tetragonal AgLiO [No. 123], at 2.5 GPa
functional: revPBE+D3(BJ)
theoretical energy gap: 0.00 eV

rhombohedral Li2TaSbO6 [No. 148]
functional: PBEsol
formation energy per atom: -2.28 eV/atom

tetragonal MgZrO3 (magnesium zirconate) [No. 140]
functional: PBE
volume per atom: 12.6 Å^3/atom

tetragonal HfZr2GeO8 [No. 115]
functional: PBEsol
volume per atom: 10.8 Å^3/atom

hexagonal Li8IrO6 [No. 185]
functional: PBE
formation energy per atom: -1.58 eV/atom

trigonal MgCd5S3Se3 [No. 156], under biaxial strain of -0.5% in the (0001) plane
functional: PBE
theoretical lowest direct band-gap energy E_dir: 0.825 eV

rhombohedral ordered SnS1.5Te0.5 [No. 166], [11-20] axis strained uniaxially by +2%
functional: PBEsol
cell length a: 7.719 Å
unit-cell parameter c: 17.68 Å
volumetric mass density: 4.965 g cm⁻³
⟨d_NN⟩: 2.637 Å
minimum distance from S to its nearest neighbors: 2.567 Å
d_max from S to its first coordination shell: 2.623 Å

rhombohedral MnCl2 (manganese(II) chloride) [No. 166], at the lattice parameters of CoCl2
functional: r²SCAN+rVV10
bulk modulus: 43 GPa
expt.: unstrained MnCl2 (R-3m): bulk modulus = 17.8 GPa

rhombohedral In (indium) [No. 166]
functional: r2SCAN
volume per atom: 26.9 Å^3/atom
expt.: In (I4/mmm): volume = 26.14 Å³/atom (diffraction)

B2 CoAl [Pm-3m], +0.75% uniaxial strain along [001]
functional: PBEsol
volumetric mass density: 6.325 g cm⁻³
⟨d_NN⟩: 2.447 Å
minimum distance from Al to its nearest neighbors: 2.447 Å
d_max from Al to its first coordination shell: 2.447 Å
mean transverse strain ε_trans: -0.218 %
expt.: unstrained CoAl (B2, Pm-3m): density = 6.14 g/cm³ (from lattice parameters)

cubic RbCdF3 (rubidium cadmium fluoride) [No. 221]
functional: PBE
remark: doubtful: it includes the strain energy of another functional's geometry
formation energy per atom: -2.39 eV/atom

tetragonal Hg4CI4 [No. 139]
functional: PBEsol
volume per atom: 25.5 Å^3/atom

cubic Ba2AgSb [No. 225], under biaxial strain of +1.5% in the (001) plane
functional: optB88-vdW
theoretical lowest direct band-gap energy E_dir: 0.626 eV

TaMo [Cmmm], +2.25% biaxial strain in the (100) plane
functional: PBE
electronic DOS in a window of about ±0.2 eV centered on the Fermi energy: 0.759 states/eV per atom
average Fermi velocity: 6.278 10⁵ m/s
energy relative to the unstrained structure: 19.13 meV/atom
average in-plane stress (σ_xx + σ_yy)/2 (tensile > 0): 7.764 GPa

tetragonal ZrGeO4 (zirconium germanate) [No. 125]
functional: SCAN
theoretical energy gap: 4.13 eV

cubic VCoSi [No. 216]
functional: HSEsol
theoretical energy gap: 1.48 eV

rhombohedral Li3SI [No. 146]
functional: PET-MAD-S 1.6 (machine-learned potential)
remark: without LO-TO splitting
top zone-centre optical mode: 461 cm-1

orthorhombic Ba2OBr2 [No. 65]
functional: PBE
static dielectric constant: 13.3

orthorhombic Sr2Cr2O5 [No. 55]
functional: r2SCAN
maximum local spin moment: 2.820 μB

NbSSe, 2D sheet, at the lattice parameters of MoSSe
functional: r2SCAN
remark: doubtful
work function: 5.56 eV

tetragonal ordered InP0.2As0.8 [No. 82], under biaxial strain of -2% in the (001) plane
functional: GFN1-xTB (tight binding)
volume per atom: 27.4 Å^3/atom

rhombohedral NaLaO2 (sodium lanthanum oxide) [No. 166]
functional: LDA
harmonic mean of the directional hole effective masses: 1.184 m0

trigonal Ti3Ta2Nb3C4 [No. 156], under biaxial strain of +1.2% in the (0001) plane
functional: r2SCAN
volume per atom: 13.9 Å^3/atom

trigonal ordered CdSe0.75Te0.25 [No. 156], [0001] axis strained uniaxially by +1.5%
functional: PBEsol
lowest q = 0 optical phonon frequency ν_opt (minus sign if imaginary): 24.73 cm-1

GaScN2 [P3m1], on the lattice of GaAlN2
functional: HSE06
theoretical lowest direct band-gap energy E_dir: 4.558 eV

trigonal Ba2SbNbTe6 [No. 164], at 2 GPa
functional: PBEsol
cell length a: 7.451 Å
unit-cell parameter c: 6.556 Å
volumetric mass density: 6.611 g cm⁻³
⟨d_NN⟩: 3.002 Å
minimum distance from Te to its nearest neighbors: 2.806 Å
d_max from Te to its first coordination shell: 2.909 Å

rhombohedral LiF2H [No. 166]
functional: GW (G₀W₀@PBE)
theoretical lowest direct band-gap energy E_dir: 12.49 eV

hexagonal ordered NbS1.5Se0.5 [No. 187]
functional: PBE+D3(BJ)
volume per atom: 19.3 Å^3/atom

trigonal ordered Sn0.5Ge0.5O2 [No. 164], under biaxial strain of +2% in the (0001) plane
functional: rVV10
energy relative to the unstrained structure: 10.48 meV/atom
average in-plane stress (σ_xx + σ_yy)/2 (tensile > 0): 6.676 GPa

rutile hafnium oxide
functional: LDA
G_H: 109.0 GPa
Hill-averaged Young's modulus: 284.6 GPa
elastic stiffness constant C44: 108.4 GPa
expt.: HfO2 (P21/c): shear modulus = 109.2 GPa (powder, sonic resonance at room temperature); HfO2 (phase not stated): Young's modulus = 220 GPa

orthorhombic ordered Ga0.8Al0.2As [No. 44], [100] axis strained uniaxially by -2.25%
functional: PBE+D3
harmonic mean of the directional hole effective masses: 0.096 m0

orthorhombic Ba2ZrTiO6 [No. 38]
functional: PBE0
theoretical lowest direct band-gap energy E_dir: 5.346 eV